Simulation summary

BEEF-vdW predicts that MgCd2PbSSe3 (space group Pm) has a formation energy per atom of -0.7 eV/atom.
AM05 gives Ti₂In₂N (space group No. 166) a mean atomic volume of 16 Å³ per atom.
hybrid DFT (HSE06) gives WCu2 (space group I4/mmm) a computed band gap of 0.0 eV.
PET-MAD-S 1.6 (machine-learned potential) predicts that Tl₂SCl₆ (space group No. 71) (at the lattice parameters of K₂SCl₆) has a lowest ω_opt(Γ) (< 0 if imaginary) of 40.76 cm-1.
DFT (r2SCAN) gives CsAsF₆ (caesium hexafluoroarsenate) (space group No. 166) (remark: without LO-TO splitting) a maximum zone-center phonon frequency (no LO-TO splitting) of 692 cm-1.
DFT-PBEsol gives LiYS₂ (space group No. 164) a mean atomic volume of 20 Å³ per atom.
DFT (r2SCAN) gives IrO₂ (iridium(IV) oxide) (space group No. 136) (+2% [110] uniaxial strain) an electron-phonon coupling constant λ of 0.171 and an electron mean free path at 300 K of 14.45 nm.
MACE-MPA-0 (machine-learned potential) gives WNi4 (space group I4/m) a mean atomic volume of 12 Å³ per atom. Experiment gives WNi4 (I4/m) a volume of 11.67 Å³/atom (diffraction).
DFT (r2SCAN) predicts that BeCdSeTe (space group No. 25) (+1% [001] uniaxial strain) has a computed smallest valence-to-conduction band gap at the same k-point of 1.417 eV.
B1WC gives Al₆PAs₅ (space group No. 21) a computed smallest valence-to-conduction band gap at the same k-point of 2.147 eV.
DFT-PBEsol predicts that Ba2Ag2AsP (space group P-6m2) (remark: doubtful: the gap is so narrow that the bands may be crossed or inverted) has a computed band gap of 0.1 eV.
optB88-vdW gives SnNI (space group No. 129) (remark: without LO-TO splitting) a maximum zone-center phonon frequency (no LO-TO splitting) of 576 cm-1.
HISS predicts that MgZn5S2Te4 (space group Cm) has a computed band gap of 2.7 eV.
hybrid DFT (HSE06) predicts that TiRhCu (space group No. 107) (remark: doubtful: it includes the strain energy of another functional's geometry) has a formation energy per atom of -0.6 eV/atom.
DFT-PBEsol gives LiBa2CuSb2 (space group P-6m2) a Hill-averaged shear modulus GH of 28.74 GPa, a VRH-averaged elastic modulus E of 69.94 GPa, an elastic constant C11 of 87.83 GPa, an elastic constant C12 of 21.96 GPa and an elastic constant C13 of 24.61 GPa.
DFT-PBEsol predicts that Ca₄Zn (space group No. 87) (at the lattice parameters of Sr₄Zn) (remark: without LO-TO splitting) has a maximum zone-center phonon frequency (no LO-TO splitting) of 123 cm-1.
DFT (r2SCAN) gives RbBeSb (space group P-6m2) (remark: without LO-TO splitting) a maximum zone-center phonon frequency (no LO-TO splitting) of 488 cm-1.
PET-OMAD-S+D3(BJ) (machine-learned potential) gives Tl₂Ga₃P₃S₃ (space group No. 6) a lowest ω_opt(Γ) (< 0 if imaginary) of 27.62 cm-1.
LAK predicts that Cs₃HF₂ (space group No. 164) (remark: doubtful) has a hole effective mass (harmonic mean over directions) of 8.887 m₀.
OFR2 gives Mo₃Rh₂Pt (space group No. 123) a formation energy per atom of -0.2 eV/atom.
DFT-PBEsol gives ScAgGa2 (space group P4/mmm) a mean atomic volume of 17 Å³ per atom.
DFT (r2SCAN) gives CaPdGa₂Ge (space group No. 107) a DOS within ~0.2 eV of EF of 0.297 states/eV per atom, a directionally averaged bare plasma frequency of 5.174 eV, a Drude plasma frequency for light polarized in the basal plane of 5.562 eV, a c-axis Drude plasma frequency of 4.295 eV, a ρ × λ (directional average) of 15.29 10⁻¹⁶ Ω m² and a ρ0λ within the basal plane of 13.89 10⁻¹⁶ Ω m².
evGW0@r2SCAN predicts that PdMgF6 (space group R-3) (on the lattice of PdZnF6) has a computed smallest valence-to-conduction band gap at the same k-point of 6.281 eV.
DFT (r2SCAN) gives L12 TiCo3 (space group Pm-3m) (-1.5% biaxial strain in the (001) plane) (remark: doubtful) a DOS within ~0.2 eV of EF of 0.781 states/eV per atom, a ⟨vF⟩ of 2.838 10⁵ m/s, a spin polarization near the Fermi level of -91.87 %, a maximum local spin moment of 1.370 μB, a strain energy of 2.164 meV per atom and a mean in-plane normal stress in the tension-positive convention of -2.197 GPa.